Calculated properties

| Compound | Space group | Case | Theory | Volume per atom [Å^3/atom] | expt. |
|---|---|---|---|---|---|
| B27 iron monoboride | - | - | DFT (PBE) | 8 | volume = 8.23 Å³/atom (300 K, diffraction) |
| monoclinic TiReSe4 | P21/m | - | optB88-vdW | 22 | - |
| orthorhombic Si4C3Ge | Amm2 | uniaxial strain ε = +1% along [001] | DFT (PBEsol) | 13 | - |
| Ca2MgPbGe2 | P-4m2 | P-4m2 order with 67% unlike pairs | DFT (PBE) | 29 | - |
| orthorhombic In2Al2As3P | Amm2 | - | r2SCAN meta-GGA | 25 | - |
| orthorhombic CaPbSn2O6 | Pmm2 | - | SevenNet-l3i5 (machine-learned potential) | 14 | - |
| monoclinic ZnGeN2 (zinc germanium dinitride) | P21/c | - | DFT (PBEsol) | 12 | ZnGeN2 (Pna21): volume = 11.40 Å³/atom (diffraction) |
| orthorhombic Ge2Si | Imm2 | at 8 GPa | GFN1-xTB (tight binding) | 22 | - |